{"compound": "UAl2", "space_group": "#227", "system": "Sc on the U site, sublattice concentration 1/8", "method": "DFT (r2SCAN)", "remark": "doubtful: the cell isn't fully relaxed", "DOS within ~0.4 eV of EF [states/eV per atom]": 1.489, "near-EF spin polarization [%]": 61.39, "cell spin magnetic moment [μ_B]": 21.46, "largest on-site spin moment [μ_B]": 2.578}
{"compound": "Ca2La3Sn3", "space_group": "#193", "method": "r²SCAN+rVV10", "remark": "doubtful: the average over energy may be far from the value at the Fermi level itself, and can even change the other way", "DOS within ~0.4 eV of EF [states/eV per atom]": 0.470}
{"compound": "TiSi3TaC5", "space_group": "#156", "system": "Mo on the Ta site, sublattice concentration 1/4", "method": "hybrid DFT (HSE06)", "DOS within ~0.4 eV of EF [states/eV per atom]": 0.135}
{"compound": "Ti3TaC", "space_group": "#12", "system": "neutral Ta vacancy, 30-atom supercell", "method": "optB88-vdW", "DOS within ~0.4 eV of EF [states/eV per atom]": 1.041}
{"compound": "MoNiCu2", "space_group": "#99", "system": "Co on the Ni site, sublattice concentration 1/8", "method": "DFT (r2SCAN)", "DOS within ~0.4 eV of EF [states/eV per atom]": 0.626, "near-EF spin polarization [%]": -4.27, "cell spin magnetic moment [μ_B]": 2.033, "largest on-site spin moment [μ_B]": 1.651}
{"compound": "CaRh2GaGe", "space_group": "I4mm", "system": "Si substituting for Ga, 1 in 5", "method": "r²SCAN+SOC", "DOS within ~0.4 eV of EF [states/eV per atom]": 0.371}
{"compound": "ZrTiW2Si8", "space_group": "C222", "method": "AM05", "DOS within ~0.4 eV of EF [states/eV per atom]": 0.317}
{"compound": "TiTa5Al2C4", "space_group": "#164", "method": "r²SCAN+SOC", "DOS within ~0.4 eV of EF [states/eV per atom]": 0.233}
{"compound": "USbTe", "space_group": "P4/nmm", "observed": "ordered moment = 1.93 μB (tetragonal P4/nmm, single crystal, for U, magnetization)", "method": "PBEsol+SOC", "DOS within ~0.4 eV of EF [states/eV per atom]": 1.823, "largest on-site spin moment [μ_B]": 1.968, "max. abs. orbital moment on a single atom [μ_B]": 2.946}
{"compound": "Mo5Ag2", "space_group": "#139", "system": "Zn on the Ag site, 25% Zn-doped", "method": "rMS-RPBEl", "DOS within ~0.4 eV of EF [states/eV per atom]": 0.781}
{"compound": "CrRh", "space_group": "#123", "system": "Co on the Rh site, sublattice concentration 1/16", "method": "hybrid DFT (HSE06)", "DOS within ~0.4 eV of EF [states/eV per atom]": 0.494}
{"compound": "FeCoNi3", "space_group": "P3m1", "system": "Ru substituting for Co (next to 6 Co, 3 Fe and 3 Ni), 12.5% Ru", "method": "DFT (LDA)", "DOS within ~0.4 eV of EF [states/eV per atom]": 1.456, "near-EF spin polarization [%]": -27.03, "cell spin magnetic moment [μ_B]": 38.16, "largest on-site spin moment [μ_B]": 2.164}
{"compound": "ScTe", "space_group": "P63/mmc", "system": "Na substituting for Sc, 1 in 16", "method": "DFT (r2SCAN)", "DOS within ~0.4 eV of EF [states/eV per atom]": 0.609}
{"compound": "Ti4C3Ge MAX phase", "method": "DFT-PBEsol", "DOS within ~0.4 eV of EF [states/eV per atom]": 0.275}
{"compound": "Ta2WSnS8", "space_group": "P1", "system": "Se substituting for S (site 4 of 8), 1 in 16", "method": "HSE12s", "DOS within ~0.4 eV of EF [states/eV per atom]": 0.274}
{"compound": "Hg2CuTi-type Mn2CoGe", "method": "DFT (LDA)", "DOS within ~0.4 eV of EF [states/eV per atom]": 0.866, "near-EF spin polarization [%]": 50.01, "largest on-site spin moment [μ_B]": 2.407}